Calculated properties

Within rev-vdW-DF2, WMo3O12 (Pm, No. 6) is found to have an effective mass of electrons of 0.89 m₀.
Within DFT (PBE), LiInIr4O8 (F-43m, No. 216) (+1% isotropic strain within the (001) plane) is found to have a crystallographic density D_x of 9.511 g/cc, an average distance from each atom to its closest neighbor of 2.099 angstrom, a smallest first-neighbour distance of lithium of 2.185 angstrom, a distance from Li to its farthest first-shell neighbor of 2.185 angstrom and a lattice strain perpendicular to the (001) planes of -1.233 %.
SiGe (Imm2, No. 44) (ε_[100] = -0.8%, uniaxial) was studied in DFT (PBEsol), where its distance from Ge to its farthest first-shell neighbor equals 2.430 angstrom and its mean ε_trans equals 0.160 %.
Within rev-vdW-DF2, SnWS2Se2 (P3m1, No. 156) is found to have an atomic volume of 21.9 Å³ per atom.
Within DFT (PBEsol), VTaO4 (Pnc2) is found to have a crystallographic density D_x of 7.632 g/cc, an average distance from each atom to its closest neighbor of 1.951 angstrom, an a-axis length of 5.007 angstrom, a length of lattice vector b of 4.608 angstrom, a c lattice constant of 5.580 angstrom and an average nearest-neighbor distance at the 6-coordinate V site of 1.998 angstrom.
AuInSn2 (P-3m1, No. 164) was studied in PET-OMAD-S (machine-learned potential) (remark: without LO-TO splitting), where its top zone-centre optical mode equals 131 cm⁻¹.
Within MEAM (force field), MnFeNi6 (Fm-3m, No. 225) (-1.5% isotropic strain within the (001) plane) is found to have a strain energy of 3.573 meV per atom and an average in-plane stress (tensile positive) of -3.473 GPa.
Within GLLB-SC, Ge2STe (Cm, No. 8) (remark: doubtful) is found to have an effective mass of electrons of 0.17 m₀.
Within DFT (PBEsol), rock salt barium monosulfide is found to have a Poisson's ratio (Voigt–Reuss–Hill average) of 0.265, a speed of sound (longitudinal, polycrystalline) of 4.280 km s⁻¹, a polycrystalline transverse sound velocity of 2.422 km s⁻¹ and a Θ_D (elastic) of 253.2 K.
FeMn7C2 (P4/mmm) was studied in DFT-LDA (remark: doubtful), where its net magnetic moment μ equals 0.17 Bohr magnetons per atom.
RuCo5Ni (Cm, No. 8) was studied in DFT (PBE), where its net magnetic moment μ equals 1.24 Bohr magnetons per atom.
Within GFN1-xTB (tight binding), NbW3S8 (Pmm2) (+1% biaxial strain in the (010) plane) is found to have a calculated band gap E_g of 0.00 eV.
Within HSE06@PBE, BaCdOS (R3m) (on the lattice of BaSrOS) is found to have a calculated band gap E_g of 2.41 eV.
Within MACE-MPA-0 (machine-learned potential), MgSnSe2 (P4/mmm, No. 123) is found to have an isotropic shear modulus μ (Hill approximation) of 21.88 GPa, a Hill-averaged Young's modulus of 57.40 GPa, an elastic stiffness c11 of 78.97 GPa, an elastic stiffness c12 of 44.39 GPa, an elastic stiffness c13 of 30.22 GPa and an elastic stiffness c33 of 89.43 GPa.
scheelite strontium tungsten oxide was studied in DFT (PBE) (remark: without LO-TO splitting), where its top zone-centre optical mode equals 900 cm⁻¹. Experimentally, it has a highest zone-centre phonon of 921 cm⁻¹ (room-temperature Raman scattering).
A two-dimensional crystal of SrHfSe6 was studied in DFT (PBE) (remark: without LO-TO splitting), where its top zone-centre optical mode equals 204 cm⁻¹.